Calculated properties

H₂InO₅P (P1̄) by r2SCAN meta-GGA -> volume 10 Å^3/atom; vs measured: volume = 10.28 Å³/atom (diffraction)